Computed values

Task: estimate the PET-OMAD-S (machine-learned potential) result for AuIn2 (space group P-3m1, No. 164).
Answer: lowest optical phonon at the zone centre (negative if imaginary) 68.84 cm⁻¹

Task: estimate the PBE result for TiNiSi2 (space group P4/mmm, No. 123).
Answer: density of states within about 0.2 eV of the Fermi level 0.479 states/eV per atom and mean Fermi velocity 4.087 10⁵ m/s

In the lab, ZrN (Fm-3m) shows a volume of 11.99 Å³/atom (diffraction).
Q: What does PET-MAD-S 1.6 (machine-learned potential) give for zirconium(III) nitride (space group P6_3/mmc, No. 194)?
A: The volume is 12.6 Å³/atom.

Q: What does LDA give for gallium monosulfide (space group R-3m, No. 166) ((0001) in-plane biaxial strain of +2.4%)?
A: The mean electron effective mass is 0.16 m_e.